First-principles data

Within PBEsol, C4H24Cl2N8NiO8S4 [P-1] is found to have a net moment of 0.04 μB/atom.
C8H32B6CrO2 [P2_1/c] (3 GPa) was studied in rVV10 (remark: not the ground state; doubtful: the cell isn't fully relaxed), where its net moment equals 0.04 μB/atom.
Within HSE12s, SmSnO [P4/nmm] (lattice parameters set to LuSnO values) is found to have a net moment of 1.68 μB/atom.
Within PBEsol, SrCu2NiF8 [P2/m] (remark: not the ground state) is found to have a net moment of 0.33 μB/atom.
As measured, UPSe (I4/mmm) has a saturation moment per atom of 0.3433 μB (5 K, spontaneous moment from easy-axis magnetisation). UPSe [P4/nmm] was studied in LDA, where its net moment equals 0.64 μB/atom.
As measured, VMnFeGa (alloy, disordered L2_1-type Heusler, Fe/Mn mixed 50:50, Fm-3m) has a saturation moment per atom of 0.23 μB (5 K, isothermal magnetization). VMnFeGa [P4_222] was studied in PBEsol, where its net moment equals 0.23 μB/atom.
Co5Al [P-62m] ((0001)-plane biaxial strain: -2%) was studied in LDA, where its net moment equals 0.98 μB/atom.
C6H14CuN4O12 [P-1] was studied in HSE06+D3(BJ), where its net moment equals 0.03 μB/atom.
Within MN15-L, HfFe2Al [Fm-3m] is found to have a net moment of 1.07 μB/atom.
Within rev-vdW-DF2, W2MoVTe8 [P3m1] ((0001)-plane biaxial strain: -1.5%) is found to have a net moment of 0.06 μB/atom.
NiTa2F12 [P-1] was studied in r2SCAN, where its net moment equals 0.13 μB/atom.
perovskite-type Mn4C (ε_[001] = +2.4%, uniaxial) was studied in PBEsol (remark: doubtful), where its net moment equals 0.01 μB/atom.
Ca4RuO6 [R-3c] (-1.6% uniaxial strain along [0001]) was studied in r2SCAN, where its net moment equals 0.18 μB/atom.
RuCoAl2 [P4/mmm] (on the lattice of FeCoAl2) was studied in HLE17, where its net moment equals 0.00 μB/atom.
Within PBEsol, FeCo6Pt7 [C2/m] ((001)-plane biaxial strain: +2%) is found to have a net moment of 1.19 μB/atom.
NpBr4 [I41/amd] (+2.25% biaxial strain in the (100) plane, other dimensions held) was studied in HSE06, where its net moment equals 0.60 μB/atom.